Calculated properties

Measurements on CdTe (F-43m) find a volume of 34.01 Å³/atom (diffraction). Within LAK, rock-salt CdTe is found to have a cell volume per atom of 30.1 Å³ per atom.